When the (100) surface of W2Mo3 in C2/m (12.8 Å film) is calculated with PBEsol, the electron work function is 4.21 eV.
When the metallic silver (001) surface (10.3 Å slab) is calculated with PBE, the electron work function is 4.19 eV. Experimentally, it has a work function of 4.64 eV (fcc, single crystal, (001) face).
When a sheet of GaSbTe3 is calculated with RPBE (remark: doubtful), the electron work function is 4.40 eV.
When the orthorhombic nickel monogermanide (001) surface (5.7 Å slab) is calculated with PBEsol, the electron work function is 4.39 eV.
When the platinum disulphide (110) surface in Pa-3, cubic (10.3 Å slab) is calculated with PBEsol, the electron work function is 5.49 eV.
We ran PBEsol on the W2Nb (10-10) surface in P-3m1, trigonal (3.9 Å slab) and found that its electron work function is 4.47 eV.
We ran optB88-vdW on the (010) surface of Ti3MoN2 in Imm2 (4.1 Å film) and found that its electron work function is 3.39 eV.
We ran PBEsol on the ZrTi2CN2 (110) surface in I4/mmm, tetragonal (8.8 Å slab) and found that its electron work function is 3.03 eV.
When the (110) surface of B2 NiAl in Pm-3m (22.3 Å film) is calculated with PBEsol, the electron work function is 4.85 eV. Experimentally, it has a work function of 4.8 eV (single crystal, (110) face).
When a 2D form of MnOF in Pnma, orthorhombic (2 monolayers) is calculated with LDA, the electron work function is 6.95 eV.
We ran PBE on the (10-10) surface of Hf2ZrC3 in P-3m1 (8.6 Å film) and found that its electron work function is 3.89 eV.
When the (001) surface of MoSi2-type Hf2Cu in I4/mmm (22.0 Å film) is calculated with PBEsol, the electron work function is 4.02 eV.
We ran r2SCAN on a film with its surfaces parallel to the (100) planes of TiZrSi2 (approximately 7 Å thick, indexed in the unit cell of the ordered structure) and found that its electron work function is 3.73 eV.
When a (001) film of Al (about 10 Å thick) is calculated with rSCAN (remark: doubtful), the electron work function is 4.43 eV.
We ran LDA on a 2D form of Pb3Si2C3 in P3m1, trigonal (2 monolayers) (remark: doubtful) and found that its electron work function is 4.55 eV.
When a sheet of TiSeTe in P3m1 (3 layers) is calculated with PBE+rVV10L (remark: doubtful), the electron work function is 4.80 eV.
We ran PBEsol on a 2D form of Td-tungsten(IV) telluride (2 monolayers) and found that its electron work function is 4.54 eV. Measurements on WTe2 (Pmn21) find a work function of 4.9 eV ((001) face, laser ARPES).
When the Nb2AsP (010) surface in Imm2, orthorhombic (5.1 Å slab) is calculated with PBEsol, the electron work function is 4.46 eV.
We ran PBEsol on the Ga2ZrScGe2 (010) surface in Amm2, orthorhombic (3.9 Å slab) and found that its electron work function is 4.04 eV.
We ran LDA on the WRuO5 (010) surface in Amm2, orthorhombic (7.8 Å slab) and found that its electron work function is 5.59 eV.
We ran PBE on the Ag2Mg (001) surface in Cmcm, orthorhombic (9.5 Å slab) (remark: doubtful: the k-mesh, or the interpolation on it, may be too coarse) and found that its electron work function is 4.19 eV.
When the CrB-type NiZr (001) surface (10.1 Å slab) is calculated with PBE, the electron work function is 3.87 eV.
When the ZnFe2LiAs2 (110) surface in Pmma, orthorhombic (3.8 Å slab) is calculated with rVV10 (remark: doubtful), the electron work function is 4.44 eV.
When the 4H-copper (10-10) surface in P63/mmc, hexagonal (6.7 Å slab) is calculated with LDA, the electron work function is 5.04 eV. As measured, Cu (Fm-3m) has a work function of 4.6 eV (approximate value).
When the BiMg3 (111) surface in Pm-3m, cubic (15.8 Å slab) is calculated with PBEsol, the electron work function is 3.69 eV.
When the Au4V (110) surface in I4/m, tetragonal (13.6 Å slab) is calculated with PBEsol, the electron work function is 5.01 eV.
We ran PBEsol on the VTaN2 (11-20) surface in P-6m2, hexagonal (4.3 Å slab) and found that its electron work function is 4.24 eV.
We ran PBE on the ZnLi2Si3 (11-20) surface in P3m1, trigonal (8.1 Å slab) and found that its electron work function is 4.06 eV.
We ran r2SCAN on the NiKS2 (001) surface in C2/c, monoclinic (10.2 Å slab) and found that its electron work function is 4.99 eV.
We ran PBEsol on the (010) surface of PtNiSi2 in Pmc21 (17.3 Å film) and found that its electron work function is 4.77 eV.
When a 2D form of CuSnO2 in P4mm, tetragonal (1-layer slab) is calculated with LDA (remark: doubtful), the electron work function is 5.10 eV.
We ran PBEsol on the PdPtSi2 (010) surface in Pmn21, orthorhombic (11.1 Å slab) and found that its electron work function is 4.92 eV.